Simulation summary

[v2-sregTM] barium palladium rhodium germanide BaPdRhGe2 in F222, No. 22, I-4m2 order: mean density of states in a window of roughly ±0.4 eV centred on E_F = 0.593 states/eV per atom
[GGA-PBEsol] intermetallic Sr2AgHgBi2 in P3m1, No. 156, +0.75% biaxial strain in the (0001) plane: mean atomic volume = 30.3 Å³/atom
[AM05] intermetallic NbVRu3Sn2 in R3m, No. 160 (remark: doubtful: it includes the strain energy of another functional's geometry): enthalpy of formation = -0.20 eV atom⁻¹
[MACE-MPA-0 (machine-learned potential)] BaCa5O6 in C2/m (remark: without LO-TO splitting): top zone-centre optical mode = 455 cm-1
[vdW-DF-cx] iron manganese silicide FeMn2Si2 in Immm, No. 71, on the lattice of FeTi2Si2: net spin moment = 1.37 μB per atom
[MACE-MPA-0+D3(BJ) (machine-learned potential)] InGaSSe in P63mc, No. 186: mean atomic volume = 26.1 Å³/atom
[LDA+U] Pb3NiN2O in P4/mmm: net spin moment = 0.26 μB per atom
[HSE06] Nb2TaSiGe5 in C2, No. 5: mean atomic volume = 15.7 Å³/atom
[TM] gamma''-NbNi3: mean density of states in a window of roughly ±0.2 eV centred on E_F = 0.419 states/eV per atom, Fermi velocity averaged over the Fermi surface = 4.000 10⁵ m/s
[r²SCAN] CsUF6 in R-3: enthalpy of formation = -3.73 eV atom⁻¹ [measured: formation enthalpy -2739 kJ/mol (298.15 K, solution calorimetry)]
[r²SCAN] GaAlPSb in P3m1, No. 156: a-axis length = 4.101 Å, cell parameter along the c axis = 6.792 Å, calculated density = 4.187 g cm⁻³, mean nearest-neighbour (NN) spacing = 2.454 Å
[GGA-PBEsol] silver aluminium telluride (AgAlTe2) in Pna21, No. 33: mean atomic volume = 29.9 Å³/atom [measured: AgAlTe2 (I-42d): volume 29.31 Å³/atom (diffraction)]
[LAK] NiAs-type IrSn: enthalpy of formation = -0.21 eV atom⁻¹
[GGA-PBEsol] 1:2 ordered perovskite barium magnesium tantalum oxide, at 3 GPa: mean atomic volume = 13.2 Å³/atom [measured: Ba3MgTa2O9 (P-3m1) at ambient pressure: volume 13.65 Å³/atom (diffraction)]
[GGA-PBEsol] Y5BSe4 in I4/m, No. 87: single-crystal elastic constant C33 = 219.9 GPa, single-crystal elastic constant C44 = 38.18 GPa, Voigt-Reuss-Hill Poisson ratio ν_VRH = 0.238, polycrystalline longitudinal elastic wave velocity v_l = 5.169 km/s, polycrystalline transverse sound velocity = 3.033 km/s, Debye temperature Θ_D from the average sound velocity = 355.4 K
[r²SCAN] In4GaSb4As in I-4m2, No. 119: frequency of the lowest Γ-point optical mode (negative values denote imaginary frequencies) = 35.56 cm-1
[HSE06] Ba5N2SeS in Cm, No. 8, on the lattice of Sr5N2SeS: average electron effective mass = 0.54 m_0
[r²SCAN] In4GaP3As2 in Imm2, No. 44, +1% biaxial strain in the (001) plane: E_strained − E_unstrained = 1.455 meV per atom, direction-averaged in-plane stress σ_ip (positive for tension) = 0.919 GPa
[PET-OMAD-S (machine-learned potential)] GeSiO4 in P-421m, No. 113, +1.6% biaxial strain in the (001) plane: mean atomic volume = 8.8 Å³/atom
[HSE06] Li2InBS4 in Fmm2, No. 42: calculated band gap = 2.86 eV
[HSE06] magnesium scandium tin oxide MgSc2SnO6 in P-6m2, No. 187: calculated band gap = 2.66 eV
[HSE06+D3] C10H12O8 in P-1, at 1 GPa: calculated band gap = 4.58 eV
[HSE06+D3] C2I4 in P21/c, No. 14, at 2 GPa: calculated band gap = 3.34 eV
[PET-OMat-S (machine-learned potential)] Hf4Si5Ge3 in Cm, No. 8: G_VRH = 72.94 GPa, polycrystalline Young's modulus (Hill) = 181.2 GPa, Voigt-Reuss-Hill Poisson ratio ν_VRH = 0.242, polycrystalline longitudinal elastic wave velocity v_l = 4.964 km/s, polycrystalline transverse sound velocity = 2.895 km/s, Debye temperature Θ_D from the average sound velocity = 371.4 K